Computed values

compound; symmetry; case; method; remark; volume [Å³/atom]; experiment
BaSr3In4As4; I4mm; -; PET-MAD-S 1.6 (machine-learned potential); -; 32; -
Hf2Zr2C2SeS; P3m1; 2 + 2 superlattice; N12; -; 15; -
Sr2Fe2Bi2N; C2/m; -; DFT-LDA; "not the ground state; doubtful"; 21; -
B2 Mo0.5W0.5; -; superlattice with 1/1 periodicity; DFT-LDA; -; 15; -
orthorhombic Hf2 Nb1 Si2 Ta1; Pma2, orthorhombic; superlattice with 2/2 periodicity; PET-MAD-S 1.6 (machine-learned potential); -; 17; -
orthorhombic ordered Zn0.5Cd0.5As2; F222, orthorhombic; superlattice with 1/1 periodicity; CAM-B3LYP; -; 24; -
monoclinic Cd2 Hg1 S4 Zn1; Pm, monoclinic; superlattice with 1/1 periodicity; GGA-PBEsol; -; 23; -
orthorhombic Ga1 Rb1 S2; Ama2, orthorhombic; -; r²SCAN; -; 32; Ga1 Rb1 S2 (C2/c): volume = 26.01 Å³/atom (293 K, diffraction)